Simulation summary

| Compound | Symmetry | System | Functional | Result | experiment |
|---|---|---|---|---|---|
| Al2B2P2O11 | Imm2 | - | DFT (PBE) | net moment 0.00 μB/atom | - |
| LuRu2C2 | P-3m1 | - | DFT (r2SCAN) | energy of formation -0.20 eV/atom | - |
| LuAuTe2 | R-3m | - | r2SCAN+rVV10 | energy of formation -0.73 eV/atom | - |
| BaNiMn2O6 | Cmcm | - | DFT (PBE) | energy of formation -1.83 eV/atom | - |
| FeSbO4 | Cmmm | - | DFT (r2SCAN) | volume 11.1 Å³/atom | - |
| K3Mn2P2F | I4/mmm | - | DFT (r2SCAN) | volume 22.8 Å³/atom | - |
| MoO3 | Pm | - | r2SCAN+rVV10 | volume 13.3 Å³/atom | MoO3 (Pnma): volume 12.69 Å³/atom (diffraction) |
| Rb2CuTaS4 | Fddd | - | DFT (r2SCAN) | energy of formation -1.28 eV/atom | - |
| KMnCl3 | Pnma | - | r2SCAN+U | density 2.67 g/cm³; energy above competing phases 5 meV/atom | KMnCl3 (tetragonal perovskite): density 2.67 g/cm³ (flotation in toluene) |
| LiSr2RhH4 | I4/mmm | - | DFT (r2SCAN) | net moment 0.00 μB/atom | - |
| Ni2InRuO6 | R3 | transition: Curie | r2SCAN linear response | Curie-Weiss temperature by linear response -471 K | - |
| LaMnRhGe2 | I-4m2 | - | DFT (r2SCAN) | density 7.75 g/cm³; energy above competing phases -3 meV/atom; cohesive energy 4.88 eV/atom; states at Fermi level 0.43 per eV per atom | - |